Calculated properties

With PBEsol, we obtain for Hf<sub>2</sub>MnRe (space group No. 225) a cell volume per atom of 16.4 Å3/atom.

Calculations on CuFe<sub>2</sub>O<sub>4</sub> (space group No. 15) with r2SCAN+rVV10 yield a cell volume per atom of 10.3 Å3/atom.

With PBE+U, we obtain for As<sub>3</sub>Mn<sub>2</sub>Na<sub>2</sub>O<sub>11</sub> (space group No. 5) a cell volume per atom of 14.6 Å3/atom.

With r2SCAN+U, we obtain for VMo(BO3)2 (space group R-3) a cell volume per atom of 9.6 Å3/atom.

With HSEsol, we obtain for pyrite-type P<sub>2</sub>Pt (space group No. 205) a cell volume per atom of 15.1 Å3/atom. Experiment gives it a volume of 15.40 Å³/atom (diffraction).

Calculations on calcite-type BLuO<sub>3</sub> with PBE yield a cell volume per atom of 11.6 Å3/atom. Measurements on BLuO3 (R-3c) find a volume of 11.31 Å³/atom (diffraction).

Calculations on As<sub>2</sub>MnO<sub>6</sub> (space group No. 162) with r²SCAN yield a cell volume per atom of 10.4 Å3/atom.

Calculations on SSeTh (space group No. 129) with r2SCAN+rVV10 yield a cell volume per atom of 24.2 Å3/atom.

With r²SCAN, we obtain for Au<sub>4</sub>CaLa<sub>2</sub>Sn<sub>3</sub> (space group No. 156) a cell volume per atom of 25.7 Å3/atom.

With HSEsol, we obtain for BiCaCs (space group No. 189) a cell volume per atom of 41.6 Å3/atom.

With r2SCAN+U, we obtain for NaMn3SbO6 (space group C2) a cell volume per atom of 12.4 Å3/atom.

Calculations on BeLi<sub>2</sub>Si (space group No. 216) with r²SCAN yield a cell volume per atom of 11.8 Å3/atom.